Computed values

We ran SevenNet-l3i5 (machine-learned potential) on Ag1 Mg2 Sn2 [I41/amd] (+1.5% biaxial strain in the (100) plane) and found that its mean atomic volume is 24.2 Å³ per atom.
When Al1 F1 Pb1 S2 [P4/mmm] is calculated with rSCAN, the mean atomic volume is 17.5 Å³ per atom.
When GeSiC2 [P-6m2] is calculated with rev-vdW-DF2, the mean atomic volume is 15.4 Å³ per atom.
We ran LDA on Al2 As1 In4 N4 P1 [Cm] (+1% uniaxial strain along [010]) and found that its mean atomic volume is 16.8 Å³ per atom.
When O3 Sn1 Zn1 [R32] is calculated with rigid-ion Morse (force field), the mean atomic volume is 11.1 Å³ per atom.
When Sn3GeO8 [R-3] is calculated with PBEsol, the mean atomic volume is 10.5 Å³ per atom.
We ran rigid-ion Morse (force field) on B4 MgO and found that its mean atomic volume is 12.1 Å³ per atom. In experiments on MgO (Fm-3m), the volume is 9.31 Å³/atom (296 K, diffraction).
We ran PBEsol on Cd1 Mn1 S1 Se1 [Cm] and found that its mean atomic volume is 24.1 Å³ per atom.
When ZrO2 [P42/nmc] is calculated with LDA, the mean atomic volume is 10.8 Å³ per atom. Measurements on it find a volume of 11.16 Å³/atom (diffraction).
When Se3 W1 [P4/ncc] is calculated with PET-OMAD-S (machine-learned potential) (remark: doubtful: it relaxed to a cell whose proportions differ from the given one's by over 8%), the mean atomic volume is 27.8 Å³ per atom.
We ran PBEsol on cubic GaAs and found that its mean atomic volume is 22.7 Å³ per atom. Experiment gives it a volume of 22.59 Å³/atom (diffraction).
We ran PET-MAD-S 1.6 (machine-learned potential) on Ge1 Sb7 Zr4 [Pm] (-1.6% biaxial strain in the (001) plane) and found that its mean atomic volume is 23.1 Å³ per atom.
We ran PBE on Ti3CrGaAl11 [P4mm] and found that its mean atomic volume is 15.5 Å³ per atom.
We ran PBE on rutile TiO2 [P42/mnm] (+0.75% biaxial strain in the (001) plane) and found that its mean atomic volume is 10.8 Å³ per atom. Measurements on unstrained TiO2 (P42/mnm) find a volume of 10.41 Å³/atom (diffraction).
We ran MACE-MPA-0 (machine-learned potential) on B1 Fe1 Ni1 [Fmmm] (+3% uniaxial strain along [001]) and found that its mean atomic volume is 9.0 Å³ per atom.
We ran PBEsol on Na5LiSe6 [P-62m] and found that its mean atomic volume is 24.3 Å³ per atom.
We ran PBEsol on Ta2O5 [Cmmm] (started as Cmmm) and found that its mean atomic volume is 13.8 Å³ per atom. Measurements on Ta2O5 (Pmmm) find a volume of 12.73 Å³/atom (diffraction).
We ran r2SCAN on Au1 Cs3 S1 [P63/mmc] and found that its mean atomic volume is 51.3 Å³ per atom.
We ran MACE-MPA-0 (machine-learned potential) on Ge1 Hf3 O8 [R3m] and found that its mean atomic volume is 28.1 Å³ per atom.
When body-centered cubic Al is calculated with r2SCAN, the mean atomic volume is 16.1 Å³ per atom. Experimentally, Al (Fm-3m) has a volume of 16.60 Å³/atom (diffraction).
When InGaZnO4 [R3m] is calculated with SevenNet-0 (machine-learned potential), the mean atomic volume is 12.2 Å³ per atom.
When Se7 Sn1 Zn6 [I4/mmm] is calculated with PBE, the mean atomic volume is 20.6 Å³ per atom.
We ran rigid-ion Morse (force field) on Mg1 O6 Zn5 [P3m1] (-3% uniaxial strain along [1-100]) and found that its mean atomic volume is 11.6 Å³ per atom.
When W3HfS8 [P-6m2] is calculated with PBE+D3(BJ), the mean atomic volume is 18.3 Å³ per atom.